Simulation summary

Within HSE06 hybrid DFT, Ba2 S3 Zn1 in Pnma is found to have an atomic volume of 26.9 Å^3/atom. Experiment gives it a volume of 26.74 Å³/atom (diffraction).
Within HSEsol, SmBi2O4Br in P4/mmm (remark: 4f moments left out) is found to have a net magnetization of 0.00 μB/atom.
Within r2SCAN meta-GGA, Fe13Ge2 in C2/m is found to have a shear modulus of elasticity of 78 GPa and an elastic modulus (E) of 201 GPa.
Within r2SCAN+rVV10, Hg2 S2 Te1 Zn1 in Cmc2₁ is found to have an ECS flatness of 1.02, a largest {hkl} Wulff area fraction of 30 %, a Wulff-shape surface energy Σγ_hkl A_hkl/ΣA_hkl of 0.377 J m-2 and an energy of formation for a particle 5 nanometres in size of -0.287 eV per atom.
The (213̄1) facet of Hf6 N2 O1 in P3̄1m was studied in r2SCAN meta-GGA, where its surface energy equals 2.02 J m-2.
Within HSE06+D3, Hf1 Se36 W17 in P6̄m2 is found to have a net magnetization of 0.00 μB/atom.
Within HSE06 hybrid DFT, Ag2 S4 Si1 Zn1 in Pc is found to have a formation enthalpy of -0.62 eV per atom.
Within r2SCAN meta-GGA, the (0 1 0) facet of Ga1 Ge1 Ti1 in Cmcm (remark: on (010), next to Ge and Ti) is found to have a dissociation barrier of adsorbed H₂ (r2SCAN) of 0.87 eV, a r²SCAN barrier height Eb for dissociative chemisorption of gaseous H₂ of 0.564 eV, a r2SCAN dissociative adsorption energy of H₂ (adjacent fragments) of 0.56 eV and an ETS for H₂ dissociation in r2SCAN of 0.56 eV.
Within r2SCAN+rVV10, Cs4 Ga2 Se5 in P1̄ is found to have a mass density of 4.54 g/cm³, an E_hull (compound itself excluded from the hull) of 3 meV atom⁻¹ and a cohesive energy Ec of 3.32 eV per atom.
Within B3LYP, Ba7 O32 W8 Zn1 in P1 (non-spin-polarized) is found to have a formation enthalpy of -2.79 eV per atom.
F48 Nb1 Se7 in R3̄ was studied in HSE06+D3, where its mass density equals 3.11 g/cm³ and its E_hull (compound itself excluded from the hull) equals 39 meV atom⁻¹.
Within r2SCAN meta-GGA, the (10-12) surface of Ho5Tl3 in P63/mcm is found to have a surface energy of 1.00 J m-2.
CoIn2 in Fddd was studied in r2SCAN meta-GGA, where its mass density equals 8.64 g/cm³, its E_hull (compound itself excluded from the hull) equals 55 meV atom⁻¹, its cohesive energy Ec equals 3.13 eV per atom and its electronic density of states at the Fermi level N(EF) equals 0.50 per eV per atom. In the lab, CoIn2 (Fddd) shows a density of 8.68 g/cm³ (CuMg2 type).
Within r2SCAN+rVV10, Ag16 Cd7 Ge8 Mo1 Se24 Te8 in Cm is found to have a mass density of 5.86 g/cm³, an E_hull (compound itself excluded from the hull) of 84 meV atom⁻¹, a cohesive energy Ec of 3.12 eV per atom and an electronic density of states at the Fermi level N(EF) of 0.01 per eV per atom.
Within r2SCAN meta-GGA, Co2 Fe7 Lu3 in R3̄m is found to have a formation energy E_f of the most favorable swap defect between two different elements of -0.29 eV.
CaCuVO4 in Cmcm was studied in r2SCAN meta-GGA, where its net magnetization equals 0.00 μB/atom.
Within r2SCAN+rVV10, SeOF2 in Pca21 is found to have a formation enthalpy of -1.47 eV per atom.
Be1 Cd4 S5 in I4̄ was studied in r2SCAN+rVV10, where its atomic volume equals 22.4 Å^3/atom.
A neutral Te vacancy in BaCuSiTe3 in Pc was studied in r2SCAN meta-GGA, where its vacancy-induced change in total magnetic moment equals 0.00 Bohr magnetons.
A neutral O vacancy defect in perovskite CdVO₃ in Pnma was studied in r2SCAN meta-GGA, where its vacancy-induced change in total magnetic moment equals 2 Bohr magnetons.
Co5 Ru1 Sc6 in Immm was studied in r2SCAN meta-GGA, where its formation enthalpy equals -0.34 eV per atom.
Al1 Cu1 P2 Se6 in P312 was studied in r2SCAN+rVV10, where its net magnetization equals 0.00 μB/atom.
Ge1 O6 Te2 in P2₁/c was studied in HSE06 hybrid DFT, where its theoretical band gap Eg equals 5.40 eV.
La7 Lu1 O48 Sb8 Ti8 in P312 was studied in HSE06 hybrid DFT, where its atomic volume equals 13.4 Å^3/atom.
F1 Ga1 Li1 O4 P1 in P1̄ was studied in r2SCAN meta-GGA, where its bulk modulus B equals 103 GPa.
Ge1 Pd5 in C2/m was studied in RPBE (remark: on (023)), where its electrochemical double layer capacitance per unit area at the RPBE level equals 16.0 μF/cm² and its PZC (RPBE) equals 0.12 V.
Within r2SCAN meta-GGA, Co1 Cu1 Sn2 Zr2 in P3m1 is found to have a maximum magnetic moment on an individual atom of 0.75 Bohr magnetons, a saturation magnetisation μ_0M_s of 0.00 T, an absolute spin polarisation at the Fermi level of 0.00 % and an energy of the lowest non-ferromagnetic order relative to the ferromagnetic state of -7 meV per magnetic atom.
The (1 1 0) facet of half-Heusler MgPdSb in F4̄3m was studied in r2SCAN meta-GGA, where its E_vac − EF equals 4.45 eV.
orthorhombic calcium metatantalate was studied in r2SCAN meta-GGA, where its bulk modulus B equals 141 GPa.
Within DD-RSH-CAM with spin-orbit coupling, tetragonal red lead is found to have a theoretical band gap Eg of 2.68 eV. Measurements on Pb3O4 (P42/mbc) find a band gap of 2.1 eV (diffuse reflectance spectroscopy).
NbMn2 in P63/mmc was studied in r2SCAN meta-GGA, where its mass density equals 7.62 g/cm³, its E_hull (compound itself excluded from the hull) equals -27 meV atom⁻¹, its cohesive energy Ec equals 4.34 eV per atom and its electronic density of states at the Fermi level N(EF) equals 0.78 per eV per atom.
CrB-type NbB in Cmcm was studied in r2SCAN+rVV10, where its degree of elongation of the equilibrium particle shape equals 1.03, its ECS flatness equals 1.05, its largest {hkl} Wulff area fraction equals 35 %, its Wulff-shape surface energy Σγ_hkl A_hkl/ΣA_hkl equals 3.64 J m-2, its energy of formation for a particle 5 nanometres in size equals -0.540 eV per atom and its ECS sphericity equals 0.95.